| Crystal | Symmetry | Case | Theory | Volume [Å³/atom] | experimental value |
|---|---|---|---|---|---|
| rhombohedral graphite (C) | R-3m | started as R-3m (form 2) | DFT-LDA | 8.5 | volume = 8.74 Å³/atom (diffraction) |
| InBSb2 | #115 | (001) plane strained biaxially by +1% | PET-OMAD-S (machine-learned potential) | 25.5 | - |
| CdMn2ZnTe4 | #8 | (001) plane strained biaxially by +2% | MACE-MPA-0 (machine-learned potential) | 33.7 | - |
| orthorhombic lanthanum scandate | #62 | - | DFT-LDA | 12.8 | volume = 13.31 Å³/atom (diffraction) |
| alpha-quartz silica | - | (0001) plane strained biaxially by +1.2% | non-SCC DFTB (tight binding) | 12.6 | unstrained SiO2 (P3121): volume = 12.58 Å³/atom (diffraction) |
| indium nitride (InN) | - | pressurized to 3 GPa | PET-MAD-S 1.6 (machine-learned potential) | 15.2 | InN (P63mc) at ambient pressure: volume = 15.39 Å³/atom (diffraction) |
| Cd4S3Se | #6 | - | Stillinger-Weber (force field) | 25.5 | - |
| LiBiTe2 | #160 | - | GGA-PBE | 38.9 | - |
| cadmium telluride (CdTe) | - | ε_[111] = -1%, uniaxial | GGA-PBE | 36.6 | unstrained CdTe (F-43m): volume = 34.01 Å³/atom (diffraction) |
| zinc-blende SiGe | - | (110) plane strained biaxially by +1.2% | PET-MAD-S 1.6 (machine-learned potential) | 21.8 | - |
| Hf2Zr3TaN6 | #156 | (0001) plane strained biaxially by -4.5% | GGA-PBE | 11.0 | - |
| tellurium (Te) | #221 | pressurized to 1 GPa | SevenNet-0 (machine-learned potential) | 32.1 | Te (P3121) at ambient pressure: volume = 33.94 Å³/atom (diffraction) |
| RuMoN2 | #166 | - | GGA-PBEsol | 9.6 | - |
| Ba2O3 | #109 | - | GGA-PBE | 19.8 | - |
| SnSi5C6 | #156 | (0001) plane strained biaxially by -0.8% | PET-OMat-S (machine-learned potential) | 11.2 | - |
| lonsdaleite germanium | - | (0001) plane strained biaxially by +3.6% | LAK | 25.9 | unstrained Ge (Fd-3m): volume = 22.64 Å³/atom (298 K, diffraction) |
| GaAlP2 | P-4m2 | -0.75% uniaxial strain along [100] | DFT-LDA | 20.0 | - |
| Ga2SbAs | #115 | - | r²SCAN | 25.8 | - |
| trigonal GST-147 | - | (0001) plane strained biaxially by +2% | DFT-LDA | 30.9 | - |
| CdSnO3 | C2/m | -3% biaxial strain in the (010) plane | MACE-MPA-0 (machine-learned potential) | 13.9 | - |
| Al2PAs | R3m | -1.2% biaxial strain in the (0001) plane | r²SCAN | 21.3 | - |
| VTaSe4 | #187 | (0001) plane strained biaxially by +1.6% | PBE+D3(BJ) | 20.3 | - |
| SnSi5N8 | #6 | - | GFN1-xTB (tight binding) | 11.6 | - |
| WNb2 | #164 | (0001) plane strained biaxially by +1% | PET-OMAD-S (machine-learned potential) | 16.9 | - |